According to r2SCAN, Hg$_4$ZnSe$_2$Te$_3$ (R3m) (under +3% shear between [0001] and [1-100]) has an energy relative to the unstrained cell of 1.155 meV/atom and a shear stress of 0.392 GPa.
At the r²SCAN+D3(BJ)-ATM level, C$_4$H$_{10}$N$_4$O$_2$ (P2$_1$/c) shows a volume of 7.9 Å³/atom. As measured, C4H10N4O2 (P21/c) has a volume of 8.16 Å³/atom (173 K, diffraction).
According to rev-vdW-DF2, Fe$_3$Au$_2$ (P4/mmm) (remark: doubtful: it includes the strain energy of another functional's geometry) has a formation energy of 0.17 eV/atom.
According to r2SCAN, YLa3O6 (R-3) has an elastic constant C33 of 112.0 GPa, an elastic constant C44 of 45.55 GPa, a Poisson's ratio (Hill average) of 0.277, a longitudinal speed of sound in a polycrystal of 5.398 km/s, a transverse speed of sound in a polycrystal of 2.996 km/s and an elastic Debye temperature of 381.7 K.
At the PET-OMat-S+D3(BJ) (machine-learned potential) level, C$_5$H$_5$BrClN (Pca2$_1$) (at p = 1.5 GPa) (remark: doubtful: it relaxed to a cell whose proportions differ from the given one's by over 8%; without LO-TO splitting) shows a highest zone-center phonon frequency of 3187 cm-1.
According to PBEsol, Mn$_3$FePd$_4$ (P2/m) (+0.5% biaxial strain parallel to (001)) has a lattice constant a of 4.522 Å, a lattice constant b of 2.858 Å, a lattice constant c of 8.948 Å, a density of 9.486 g/cm³, a mean distance to the nearest neighbour of 2.651 Å and a shortest distance from Pd to its first shell of neighbours of 2.638 Å.
At the r2SCAN level, Ni$_4$Rh$_5$Zn (P4/mmm) shows a reflectance at 589 nm of 73.12 % and a refractive index at 193 nm of 1.037.
According to HSE06, Cu$_3$GeTe$_2$ (P6$_3$/mmc) has a density of states within about 0.4 eV of the Fermi level of 0.246 states/eV per atom.
According to HSE06, AlB2-type HfB2 (P6/mmm) (+1% uniaxial strain along [1-100]) has a density of states within about 0.2 eV of the Fermi level of 0.083 states/eV per atom.
At the LDA level, RuRh$_2$In$_3$ (I4/mmm) (67% unlike-species pairs, I4/mmm ordering) (remark: doubtful: the average over energy may be far from the value at the Fermi level itself, and can even change the other way) shows a density of states within about 0.4 eV of the Fermi level of 0.353 states/eV per atom.
According to PET-OMAD-S (machine-learned potential), Cu$_3$AgZn$_2$Si$_2$Te$_8$ (C2) (-0.5% biaxial strain parallel to (010)) has a volume of 26.8 Å³/atom.
At the LDA level, Mn$_3$Sn (P6$_3$/mmc) shows a density of states within about 0.2 eV of the Fermi level of 1.513 states/eV per atom, a spin polarisation near the Fermi level of 57.97 % and a largest spin moment on one atom of 1.401 μB. Experimentally, it has an ordered moment of 3 μB (for Mn, by neutron diffraction).
According to MACE-MPA-0 (machine-learned potential), FeCoNi$_6$ (Cmcm) ((010) plane strained biaxially by +1%, remaining dimensions unchanged) has an energy relative to the unstrained cell of 3.123 meV/atom and a mean in-plane stress, positive in tension of 4.387 GPa.
At the r2SCAN level, niccolite (NiAs) (+2.25% biaxial strain parallel to (0001)) shows a volume of 14.4 Å³/atom. In the lab, unstrained NiAs (P63/mmc) shows a volume of 14.07 Å³/atom (diffraction).
According to r2SCAN, CdSnO$_2$ (Pmn2$_1$) (remark: doubtful) has a hole mass (harmonic mean over directions) of 0.791 m_e.
According to PBEsol, Al$_3$SbAs$_2$ (P-3m1) (17% unlike-species pairs, P-3m1 ordering) has a calculated band gap of 0.00 eV.
At the MACE-MPA-0 (machine-learned potential) level, HgZn3S2Se2 (R3m) (+2% biaxial strain in the (0001) plane) shows a volume of 24.1 Å³/atom.
According to r2SCAN, PbSiGe$_2$ (Pmm2) (+1.5% biaxial strain parallel to (001)) has a longest distance from Si to its first shell of neighbours of 2.660 Å and a strain normal to the (001) plane of -1.221 %.
According to r²SCAN+D3(BJ), C$_{18}$H$_{10}$Cl$_2$ (P-1) (at p = 2 GPa) has a lowest optical phonon at the zone centre (negative if imaginary) of 30.67 cm⁻¹.
According to r2SCAN, TaNbInB (P-3m1) (in the unit cell of TaNbInC) has a density of states within about 0.2 eV of the Fermi level of 0.218 states/eV per atom, a shear modulus (Hill average) of 113.3 GPa, a Young's modulus (Hill average) of 284.7 GPa, an elastic constant C11 of 337.5 GPa, an elastic constant C12 of 129.8 GPa and an elastic constant C13 of 124.1 GPa.
At the PET-OMat-S (machine-learned potential) level, Ti4Fe5Ga (P4/mmm) shows a formation energy of -0.38 eV/atom.
At the PBEsol level, a sheet of Bi2O2ClBr shows a calculated smallest direct gap of 3.126 eV.
At the r2SCAN level, MnCdAl$_2$ (I4/mmm) (in the unit cell of MnGaAl$_2$) (remark: doubtful) shows an orbital moment of the most magnetic element of 0.009 μB.
At the TM level, C$_2$H$_8$Cl$_2$N$_4$O$_2$Zn (P-1) (remark: doubtful: it includes the strain energy of another functional's geometry) shows a formation energy of -0.65 eV/atom.